Simulation summary

## cubic Li3Cu13 in Im-3m
r2SCAN results
bulk modulus K: 120 GPa

## ZrGa2-type TiAl2
r2SCAN results
bulk modulus K: 118 GPa

## Ruddlesden-Popper Sr3Cr2O7 in I4/mmm
r2SCAN+U results
bulk modulus K: 149 GPa

## orthorhombic CrOF in Pmmn
r2SCAN+U+rVV10 results
bulk modulus K: 84 GPa

## LiPtZn3 in P213
r2SCAN results
bulk modulus K: 96 GPa

## tetragonal BaFeO3 in P4/mbm
r2SCAN results
bulk modulus K: 124 GPa
lab value: BaFeO3 (Pm-3m): bulk modulus = 120 GPa (powder X-ray diffraction in a diamond-anvil cell to 50 GPa)

## orthorhombic Sc2S3 in Fddd
r2SCAN results
bulk modulus K: 62 GPa

## trigonal Hf2Zr2O in P-3m1
r2SCAN results
bulk modulus K: 133 GPa

## orthorhombic ScVMo in Imma
r2SCAN results
bulk modulus K: 121 GPa

## rhombohedral YBi(BO3)2 in R-3
r2SCAN results
bulk modulus K: 139 GPa

## tetragonal LaPd5Sb in P4/mmm
r2SCAN+rVV10 results
bulk modulus K: 129 GPa

## tetragonal Ag2BeSnS4 in I-4
r2SCAN+rVV10 results
bulk modulus K: 69 GPa